Computed values

When Mg3Sc2Os (P4/mmm) is calculated with DFT (r2SCAN), the density is 4.648 g/cm3, the average nearest-neighbor distance is 2.931 Å, the lattice parameter a is 3.238 Å, the c-axis length is 12.03 Å and the ⟨dNN⟩ (Os site, 8-fold coordination) is 2.754 Å.
When BaY2Ag3 (#123) is calculated with hybrid DFT (HSE06), the V/N is 27 A^3/atom.
When SrBiBS4 (#12) (+2.4% biaxial strain in the (100) plane) is calculated with rev-vdW-DF2, the calculated lowest direct band-gap energy E_dir is 1.950 eV.
In experiments on unstrained AgAlS2 (I-42d), the band gap is 3.13 eV (single crystal, room-temperature gap). We ran hybrid DFT (HSE06) on AgAlS2 (#115) (on the lattice of AgAlSe2) and found that its calculated bandgap energy is 2.2 eV.
When Hf2SSe2Te (#156) is calculated with rev-vdW-DF2 (remark: doubtful: it includes the strain energy of another functional's geometry), the E_form is -1.3 eV/atom.
When Al4N3P (#8) is calculated with PBEsol+D3(BJ) (remark: doubtful: it includes the strain energy of another functional's geometry), the E_form is -1.1 eV/atom.
When Ag2YBiTe4 (#10) (on the lattice of Na2YBiTe4) is calculated with hybrid DFT (HSE06), the calculated bandgap energy is 0.6 eV.
When BaAuSi (#187) is calculated with DFT-LDA, the electronic DOS in a window of about ±0.2 eV centered on the Fermi energy is 0.755 states/eV per atom and the ⟨vF⟩ is 4.060 10⁵ m/s.
We ran hybrid DFT (HSE06) on CsKSe (P4/nmm) and found that its lattice parameter a is 5.307 Å, its c-axis length is 8.617 Å, its density is 3.434 g/cm3 and its average nearest-neighbor distance is 3.377 Å.
We ran MACE-MPA-0 (machine-learned potential) on chalcopyrite CdSnP2 (#122) (+3% shear strain between [110] and [001]) and found that its strain-induced change in total energy is 2.022 meV atom⁻¹ and its τ_shear is 0.824 GPa.
When Ca2RhNi2 (#71) is calculated with hybrid DFT (HSE06), the electronic DOS in a window of about ±0.2 eV centered on the Fermi energy is 0.289 states/eV per atom.
We ran vdW-DF2 on hcp Al (P63/mmc) (-0.8% uniaxial strain along [0001]) (remark: without LO-TO splitting) and found that its highest-frequency Γ mode without LO–TO splitting is 279 cm-1.